DFT results

## Cd₃HgSe₂Te₂ [Amm2, #38], arsenic-on-tellurium substitution (As_Te), 1-in-8 replacement
DFT-HSE06 results
calculated widest gap near the Fermi level: 0.671 eV
calculated gap between filled and empty levels: 0.000 eV

## Rb2PdBr4Cl2 [I4/mmm], neutral Pd-on-Br antisite, 36-atom cell
TASK results
calculated widest gap near the Fermi level: 0.398 eV
calculated gap between filled and empty levels: 0.000 eV

## Sr₂PtH₆ [Cmce, #64]
DFT-HSE06 results
calculated widest gap near the Fermi level: 2.092 eV
calculated gap between filled and empty levels: 2.092 eV

## K₂Hg₂SO₃Cl₄ [P2₁/m, #11], neutral oxygen-site vacancy (V_O) (2-fold site), 24-atom host supercell
DFT-HSE06 results
calculated widest gap near the Fermi level: 2.409 eV
calculated gap between filled and empty levels: 2.409 eV

## Cd₅ZnS₆ [Pm, #6]
DFT-HSE06 results
calculated widest gap near the Fermi level: 2.208 eV
calculated gap between filled and empty levels: 2.208 eV

## As2O3 [C2], Ge substituting for As, 1 in 12
HSE06+D3(BJ) results
calculated widest gap near the Fermi level: 2.311 eV
calculated gap between filled and empty levels: 1.921 eV
net spin moment of the cell: 1 μB
largest spin moment on one atom: 0.145 μB
experimental value: undoped As2O3 (phase not stated): band gap = 4.0 eV

## Cu₂CoSiO₅ [C2/m, #12], neutral silicon on the cobalt site (Si_Co), 36-atom host supercell
HSEsol results
remark: doubtful
calculated widest gap near the Fermi level: 0.703 eV
calculated gap between filled and empty levels: 0.290 eV
net spin moment of the cell: 11 μB
largest spin moment on one atom: 2.730 μB

## strontium yttrate [Fd-3m, #227]
vdW-DF results
calculated widest gap near the Fermi level: 4.047 eV
calculated gap between filled and empty levels: 4.047 eV
experimental value: SrY2O4 (Pnma): band gap = 6.1 eV (vacuum-ultraviolet reflectance)

## LiTlSSe [I2₁2₁2₁, #24]
MGGAC results
calculated widest gap near the Fermi level: 1.981 eV
calculated gap between filled and empty levels: 1.981 eV

## In₃Ga₂Al₂Sb₇ [Cm, #8]
HISS results
calculated widest gap near the Fermi level: 0.821 eV
calculated gap between filled and empty levels: 0.821 eV

## La3Y2LuO9 [P3m1]
DSH results
calculated widest gap near the Fermi level: 6.491 eV
calculated gap between filled and empty levels: 6.491 eV

## epsilon-silver vanadium oxide, sulfur-on-oxygen substitution (S_O) (site 2 of 6), S doping level: 9.09%
DFT-HSE06 results
calculated widest gap near the Fermi level: 1.839 eV
calculated gap between filled and empty levels: 1.839 eV
experimental value: Ag2V4O11 (C2/m): band gap = 2.1 eV (nanostructure, UV-vis absorption)

## wurtzite boron monophosphide [P6₃mc, #186], arsenic-on-boron substitution (As_B), 1-in-24 replacement
DFT-HSE06 results
calculated widest gap near the Fermi level: 0.684 eV
experimental value: undoped BP (phase not stated): band gap = 2.1 eV (approximate value)

## Sc₂InN₃ [C2/c, #15]
rev-vdW-DF2 results
calculated widest gap near the Fermi level: 1.334 eV
calculated gap between filled and empty levels: 1.334 eV

## ordered AlAs₀.₄Sb₀.₆ [Cm, #8], phosphorus-on-arsenic substitution (P_As) (site 1 of 2), 1-in-6 replacement
DFT-HSE06 results
calculated widest gap near the Fermi level: 1.641 eV
calculated gap between filled and empty levels: 1.641 eV

## Rb2AuBi [Cmcm], Pt substituting for Au, 1 in 8
DFT-HSE06 results
calculated widest gap near the Fermi level: 0.520 eV
calculated gap between filled and empty levels: 0.503 eV
net spin moment of the cell: 1 μB
largest spin moment on one atom: 0.296 μB

## InGaAl₄As₆ [P3m1, #156], neutral arsenic on the indium site (As_In), 48-atom host supercell
DFT-HSE06 results
calculated widest gap near the Fermi level: 0.839 eV
calculated gap between filled and empty levels: 0.839 eV

## Ba2LuBiO6 [Fm-3m], neutral O vacancy, 30-atom cell
DD-r²SCANH results
calculated widest gap near the Fermi level: 3.212 eV
calculated gap between filled and empty levels: 3.212 eV

## PbCd₂ZnSe₄ [Cm, #8], lithium-on-zinc substitution (Li_Zn), 1-in-4 replacement
DFT-HSE06 results
remark: doubtful: the k-mesh, or the interpolation on it, may be too coarse
calculated widest gap near the Fermi level: 0.742 eV

## tantalum(III) nitride [I4₁md, #109], phosphorus-on-nitrogen substitution (P_N), 1-in-18 replacement
DD-RSH-CAM+SOC results
remark: doubtful: the k-points may have missed a band edge, or a crossing of bands
calculated widest gap near the Fermi level: 0.445 eV
calculated gap between filled and empty levels: 0.445 eV
experimental value: undoped TaN (ε, hexagonal B35): band gap = 0 eV (a metal, no gap)

## Sc₆TeO₁₂ [R-3, #148]
DFT-HSE06 results
calculated widest gap near the Fermi level: 5.571 eV
calculated gap between filled and empty levels: 5.571 eV

## K2TlInO4 [P2/m], Sn substituting for In, 1 in 4
DFT (LDA) results
calculated widest gap near the Fermi level: 1.119 eV
calculated gap between filled and empty levels: 0.000 eV

## Ta2SnO6 [C2/c], Nb substituting for Sn, 1 in 4
r²SCAN+rVV10 results
calculated widest gap near the Fermi level: 1.739 eV
calculated gap between filled and empty levels: 0.378 eV

## BaYSe₂F [P4/mmm, #123], neutral yttrium-site vacancy (V_Y), 30-atom host supercell
DFT-HSE06 results
calculated widest gap near the Fermi level: 2.561 eV
calculated gap between filled and empty levels: 0.000 eV

## n = 2 Ruddlesden–Popper Sr₃Ti₂O₇, molybdenum-on-titanium substitution (Mo_Ti), 1-in-4 replacement
DFT-HSE06 results
remark: doubtful: the moment doesn't fit the electron count, so bands are partly filled on this k-mesh
calculated widest gap near the Fermi level: 2.356 eV
calculated gap between filled and empty levels: 0.000 eV
net spin moment of the cell: 1.5 μB
largest spin moment on one atom: 1.076 μB
experimental value: undoped Sr3Ti2O7 (layered perovskite, I4/mmm): band gap = 3.2 eV

## BiGaO₂S [P4mm, #99], arsenic-on-sulfur substitution (As_S), 1-in-6 replacement
DFT-HSE06 results
calculated widest gap near the Fermi level: 0.804 eV
calculated gap between filled and empty levels: 0.645 eV
net spin moment of the cell: 1 μB
largest spin moment on one atom: 0.333 μB

## FeTi2O5 [Cmcm], N substituting for O (next to 1 Fe and 3 Ti), 1 in 30
DFT-HSE06 results
remark: doubtful
calculated widest gap near the Fermi level: 0.965 eV

## Ca₂SnGeSe₄ [P2/m, #10]
DFT-HSE06 results
calculated widest gap near the Fermi level: 1.508 eV
calculated gap between filled and empty levels: 1.508 eV

## Sr3AsClBr2 [P4/mmm], Se substituting for Br, 1 in 8
M11 results
remark: doubtful: the k-mesh, or the interpolation on it, may be too coarse
calculated widest gap near the Fermi level: 3.487 eV
net spin moment of the cell: 1 μB
largest spin moment on one atom: 0.115 μB

## W₂MoSe₂Te₄ [P-6m2, #187], neutral selenium on the molybdenum site (Se_Mo), 36-atom host supercell
DFT-HSE06 results
calculated widest gap near the Fermi level: 0.347 eV
calculated gap between filled and empty levels: 0.195 eV
net spin moment of the cell: 0.000 μB
largest spin moment on one atom: 0.007 μB

## Sr₃Ga₃N₅ [P-1, #2]
DD-r²SCANH results
calculated widest gap near the Fermi level: 3.011 eV
calculated gap between filled and empty levels: 3.011 eV

## Ga₈P₃As₃Sb₂ [Amm2, #38], neutral gallium-site vacancy (V_Ga) (next to 4 P), 32-atom host supercell
DFT-HSE06 results
calculated widest gap near the Fermi level: 0.906 eV
calculated gap between filled and empty levels: 0.000 eV